First-principles data

| Formula | Symmetry | Case | Theory | Volume [Å³/atom] | observed |
|---|---|---|---|---|---|
| ReMoO6 | P4/nmm, No. 129 | - | PBE | 14 | - |
| InTe | R3m | - | PBE+D3(BJ) | 35 | InTe (Fm-3m): volume 29.22 Å³/atom (diffraction) |
| GaB3SbN3 | R3m, No. 160 | - | PBEsol | 15 | - |
| CaZnO2 | P-4m2, No. 115 | biaxial ε∥ = -0.75%, (001) plane | PBEsol | 13 | - |
| cubic zirconium nitride | - | biaxial ε∥ = +0.75%, (001) plane | PET-MAD-S 1.6 (machine-learned potential) | 12 | unstrained ZrN (Fm-3m): volume 11.99 Å³/atom (diffraction) |
| In | Im-3m | - | r²SCAN | 27 | In (I4/mmm): volume 26.02 Å³/atom (diffraction) |
| Be12Ni | I4/mmm, No. 139 | - | PET-OMat-S (machine-learned potential) | 8 | - |
| FeGa2Te4 | P-42m, No. 111 | - | PBE | 31 | - |
| LuTaO4 | P-4m2 | at 6 GPa | PBE | 11 | LuTaO4 (P2/c) at ambient pressure: volume 11.92 Å³/atom (diffraction) |
| SbB2N3 | Fmm2, No. 42 | - | rev-vdW-DF2 | 11 | - |
| rocksalt lead(II) sulfide | - | - | r²SCAN | 27 | volume 25.98 Å³/atom (200 K, diffraction) |
| 51R-silicon carbide | - | biaxial ε∥ = +1%, (0001) plane | PBEsol | 11 | unstrained SiC (51-layer polytype, R3m): volume 10.34 Å³/atom (diffraction) |